DFT results

[PBEsol, at 300 K with vibrations, on the crystal relaxed again in that] ScAlO₃ perovskite in Pnma, No. 62: volume = 9.4 Å³/atom; vs expt.: volume = 9.30 Å³/atom (293 K, diffraction)
[HSEsol] YNiAl in P6̄2m, No. 189: volume = 17.6 Å³/atom
[r2SCAN meta-GGA] Cs2Ag2TiS4 in P42/mcm: volume = 28.1 Å³/atom; vs expt.: volume = 27.35 Å³/atom (153 K, diffraction)
[vdW-DF-cx] CsCl-type CsBr in Pm-3m: volume = 38.5 Å³/atom
[vdW-DF-cx] rutile RuO₂: volume = 10.4 Å³/atom; vs expt.: volume = 10.45 Å³/atom (diffraction)
[r2SCANh] galenobismutite (PbBi₂S₄) (remark: it relaxed far from the starting structure): volume = 26.0 Å³/atom; vs expt.: volume = 24.86 Å³/atom (diffraction)
[MS2] monoclinic GeP: volume = 23.0 Å³/atom; vs expt.: volume = 20.75 Å³/atom (90 K, diffraction)
[LAK] Cs₂ZnGe₃Te₈ in P2₁2₁2₁, No. 19: volume = 40.2 Å³/atom; vs expt.: volume = 35.86 Å³/atom (293 K, diffraction)